Calculated properties

According to PET-OMAD-S (machine-learned potential), tetragonal GeO2 (at a pressure of 4 GPa) has a VRH shear modulus G of 122.2 GPa, a VRH Young's modulus of 314.7 GPa, a C11 of 289.3 GPa, a C12 of 219.5 GPa, a C13 of 174.7 GPa and a C33 of 551.5 GPa. In the lab, GeO2 (P42/mnm) at ambient pressure shows a C11 of 337.2 GPa (single crystal, ultrasonics), a C13 of 187.4 GPa (single crystal, ultrasonics) and a C33 of 599.4 GPa (single crystal, ultrasonics). In the lab, GeO2 (rutile structure, P42/mnm) at ambient pressure shows a C12 of 188.2 GPa (298 K). In the lab, GeO2 (tetragonal, P42/mnm) at ambient pressure shows a shear modulus of 150 GPa (isotropic average) and a Young's modulus of 378 GPa.

At the DFT-PBEsol level, CuAu-ordered Ga2PAs (#115) shows a VRH shear modulus G of 47.84 GPa, a VRH Young's modulus of 119.2 GPa, a C11 of 150.7 GPa, a C12 of 28.01 GPa and a C13 of 55.53 GPa.

At the PET-OMat-S (machine-learned potential) level, AlB2N2P (#156) shows a VRH shear modulus G of 65.75 GPa, a VRH Young's modulus of 177.3 GPa, a C11 of 306.6 GPa, a C12 of 154.1 GPa, a C13 of 63.77 GPa and a C33 of 608.0 GPa.

According to DFT-PBEsol, GaAl2PN2 (#8) has a VRH shear modulus G of 79.52 GPa, a VRH Young's modulus of 201.1 GPa, a Poisson's ratio νH in the Hill approximation of 0.265, an empirically predicted hardness HV of 12.01 GPa, a speed of sound (longitudinal, polycrystalline) of 8.110 km s⁻¹ and a transverse acoustic velocity vT in polycrystalline form of 4.588 km s⁻¹.